zinc-blende BP (F-43m), +2.4% biaxial strain in the (001) plane, other dimensions held by DFT (PBE) (remark: without LO-TO splitting) -> ω_max(Γ) 764 cm^-1; vs experimental value: unstrained BP (zinc blende, F-43m): highest zone-centre phonon = 794 cm⁻¹ (300 K, Raman scattering)
Ga₅SbP₂As₄ (R3) by GFN1-xTB (tight binding) -> cell volume per atom 23.8 Å³ per atom
rock-salt silver(I) chloride (Fm3̄m), +3% shear strain between [001] and [110] by MACE-MPA-0+D3(BJ) (machine-learned potential) -> total energy per atom referenced to zero strain 0.252 meV atom⁻¹, τ 0.128 GPa
platinum selenide (PtSe), ultrathin sheet, on the lattice of PtTe by r²SCAN+rVV10 -> DOS within ~0.2 eV of EF 0.674 states/eV per atom
L10-ordered iron platinum by DFT (LDA) -> cell volume per atom 13.1 Å³ per atom; vs experimental value: volume = 13.70 Å³/atom (diffraction)
ordered Sc₀.₄In₀.₄Al₀.₂N (C2/m), -0.75% uniaxial strain along [010] by DFT (r2SCAN) -> total energy per atom referenced to zero strain 0.760 meV atom⁻¹, uniaxial stress σ (positive in tension) -2.622 GPa
Ga₂AsCl (Pmn2₁), -2% biaxial strain in the (001) plane by DFT (PBEsol) (remark: doubtful) -> CBM effective mass 0.49 m_e
Li₂GeTeO₆ (R3), +2% biaxial strain in the (0001) plane by PBE+D3(BJ) -> hole effective mass (harmonic mean over directions) 2.399 m_e
strontium digallide (SrGa₂) (P6/mmm), +0.8% uniaxial strain along [1-100] by PET-OMAD-S (machine-learned potential) -> wavenumber of the lowest-lying optical phonon at the Brillouin zone centre (negative if imaginary) 79.66 cm^-1
strontium nickel manganese arsenide (SrNiMnAs₂) (I4̄m2) by DFT (PBEsol) -> computed E_gap 0.00 eV
Mn2FeNi3 (Pmmm) by PET-OMat-S (machine-learned potential) (remark: without LO-TO splitting) -> ω_max(Γ) 261 cm^-1
scandium orthotantalate (ScTaO₄) (I4₁md) by PET-OMat-S (machine-learned potential) -> bulk elastic modulus 193 GPa